Compound, Space group, System, measured, Functional, Remark, Result
WCo4Al5, P4/mmm, -, -, BEEF-vdW, -, volume 12 Å³/atom
MnIr8, I4/mmm, -, -, HSE06, -, net moment 0.1 μB/atom
SnGeP4Te8, C2/m, -, -, TM, doubtful: it includes the strain energy of another functional's geometry, energy of formation 0.1 eV/atom
CdPb4S5, I4/mmm, +2% uniaxial strain along [100], -, M06, -, computed band gap 1.8 eV
Mo6C5, C2/m, -, -, SevenNet-l3i5 (machine-learned potential), without LO-TO splitting, top optical phonon 614 cm-1
SrCF, C2/m, -3% biaxial strain in the (001) plane, -, HSE06, -, mean electron mass 0.84 m_e
In5SbS4Te5, P3m1, -, -, rev-vdW-DF2, -, energy of formation -0.3 eV/atom
PdAu6Sn, I4/mmm, on the lattice of PdAu6Ga, -, r2SCAN, -, mean distance to the nearest neighbour 2.827 Å; mean distance from the Sn site to its 12 nearest neighbours 2.882 Å
IrSbTe, P213, under biaxial strain of +1% in the (111) plane, -, r2SCAN, -, volume 23 Å³/atom
RbPbTe2, I4/mcm, -, -, optB86b-vdW, doubtful: it includes the strain energy of another functional's geometry, energy of formation -0.6 eV/atom
Sc3Tl, Pm-3m, -, -, r2SCAN, -, bulk modulus 64 GPa
CaVCrB6, Imm2, -0.8% biaxial strain in the (001) plane, -, HSE06, -, "density of states within about 0.2 eV of the Fermi level 0.285 states/eV per atom; energy relative to the unstrained cell 1.713 meV/atom; mean in-plane stress, positive in tension -3.789 GPa"
Ni3Co, P63/mmc, under biaxial strain of -2.4% in the (0001) plane, "unstrained Ni3Co (alloy, Fm-3m): ordered moment = 1.9 μB (for Co, neutron diffuse scattering)", MS-B86bl, "doubtful: the cells may be in different spin or electronic states, so their differences needn't come from the stated change", density of states within about 0.2 eV of the Fermi level 1.132 states/eV per atom; spin polarisation near the Fermi level -73.81 %; largest spin moment on one atom 1.907 μB
ordered GeSe0.25Te0.75, Cm, -, -, r2SCAN, -, volume 27 Å³/atom
Y4Si2SeS, R3m, -, -, PBEsol, -, volume 24 Å³/atom
Pb3STeSe, C2/m, -, -, r2SCAN, -, volume 30 Å³/atom
POI3, Pmn21, +0.5% strain applied along the [001] axis, -, PET-MAD-S 1.6+D3(BJ) (machine-learned potential), -, "energy relative to the unstrained cell 0.022 meV/atom; uniaxial stress, positive in tension 0.038 GPa"
In5N2As2Sb, R3m, -, -, PET-MAD-S 1.6 (machine-learned potential), -, elastic constant C44 18.51 GPa; Poisson's ratio (Hill average) 0.348; longitudinal speed of sound in a polycrystal 4.005 km/s; transverse speed of sound in a polycrystal 1.934 km/s; elastic Debye temperature 224.9 K
TaW2Ti4Cu2, C2/m, -, -, r2SCAN, -, volume 16 Å³/atom
CaNi3Si2, P6/mmm, under biaxial strain of +1% in the (10-10) plane, -, WC, -, density of states within about 0.2 eV of the Fermi level 0.633 states/eV per atom
MgPb2ZnTe4, P3m1, -, -, PBEsol, -, volume 37 Å³/atom
In3Te2S2, C2/m, -, -, r2SCAN, doubtful: it includes the strain energy of another functional's geometry, energy of formation -0.5 eV/atom
PdGe2, Cmce, -, -, PBEsol, -, density of states within about 0.4 eV of the Fermi level 0.347 states/eV per atom
MgGe2, R-3m, -, -, LDA, -, density of states within about 0.2 eV of the Fermi level 0.259 states/eV per atom; mean Fermi velocity 8.028 10⁵ m/s; shear modulus (Hill average) 27.69 GPa; Young's modulus (Hill average) 71.33 GPa; elastic constant C11 100.8 GPa; elastic constant C12 32.45 GPa